TiIn₂O₅ [Pnma, No. 62] / r2SCANh / calculated energy gap: 3.61 eV
AgHg2GaS4 [I-42m] / DFT-HSE06 / calculated energy gap: 1.22 eV
orthorhombic CuGeO₃ [Pmma, No. 51] / DFT-HSE06 / calculated energy gap: 3.95 eV; vs experiment: optical gap 3.5 eV (roughly, at an unstated temperature, from the absorption edge)
Dy2MgTiO6 [Pm] / DFT-HSE06 (remark: 4f levels left out) / calculated energy gap: 4.88 eV